Calculated properties

As measured, Al4C3 (R-3m) has a band gap of 2.3 eV (single crystal, optical absorption).
Q: What does PBE0 give for rhombohedral aluminum carbide?
A: The calculated widest band gap in the vicinity of the Fermi level is 2.861 eV and the calculated energy of the lowest unoccupied state relative to the highest occupied state is 2.861 eV.

Task: estimate the DFT (r2SCAN) result for a manganese atom occupying a titanium lattice site in titanium disilicide (space group P3212) (1 of 9 replaced).
Answer: unit-cell parameter a 4.664 Å, cell length c 6.505 Å, average distance from the impurity site to the 10 nearest atoms 2.598 Å and relative change in volume per atom -2.465 %

Task: estimate the DFT (PBEsol) result for GdPd2O4 (space group I41/a).
Answer: unit-cell parameter a 5.748 Å and cell length c 10.04 Å

Q: What does DFT (r2SCAN) give for a gadolinium atom occupying an yttrium lattice site (site 2 of 2) in yttrium indium oxide (space group P63cm) (1 of 6 replaced)?
A: The energy of substitution is 0.4 eV.

Task: estimate the DFT (r2SCAN) result for the (111) surface of NiCo3 (space group Pm-3m) (d_slab = 10.0 Å).
Answer: total magnetic moment per atom 1.5 Bohr magnetons per atom

Task: estimate the hybrid DFT (HSE06) result for Ir substituting for W in HfWSi (space group Pnma) (1 in 8).
Answer: energy of substitution -0.3 eV

Task: estimate the DFT (PBEsol) result for SnHgSr (space group P63mc).
Answer: calculated energy gap 0.0 eV

Task: estimate the DFT (r2SCAN) result for Mn7PdN2 (space group P4/mmm).
Answer: mean density of states in a window of roughly ±0.4 eV centred on E_F 0.783 states/eV per atom, spin polarisation near the Fermi level 28.47 % and largest local magnetic moment (spin contribution) 3.477 μ_B

Task: estimate the r2SCAN+rVV10 result for an aluminum atom occupying a vanadium lattice site in trirutile V2WO6 (1 of 8 replaced).
Answer: mean density of states in a window of roughly ±0.4 eV centred on E_F 0.307 states/eV per atom, spin polarisation near the Fermi level 98.57 %, total spin moment m_s of the cell 14 μ_B and largest local magnetic moment (spin contribution) 1.574 μ_B

Task: estimate the TASK result for the (100) surface of NiPt2Fe3 (space group C2/m) (d_slab = 12.8 Å).
Answer: work function 4.5 eV

Task: estimate the DFT (PBEsol) result for B3PAsSb (space group Cm).
Answer: average electron effective mass 0.29 m_0

As measured, undoped BaSi2 (orthorhombic) has a band gap of 1.3 eV (polycrystal, resistivity vs temperature).
Task: estimate the hybrid DFT (HSE06) result for a titanium atom occupying a barium lattice site in SrSi2-type barium disilicide (1 of 8 replaced).
Answer: calculated widest band gap in the vicinity of the Fermi level 0.528 eV, calculated energy of the lowest unoccupied state relative to the highest occupied state 0.528 eV, total spin moment m_s of the cell 2 μ_B and largest local magnetic moment (spin contribution) 1.539 μ_B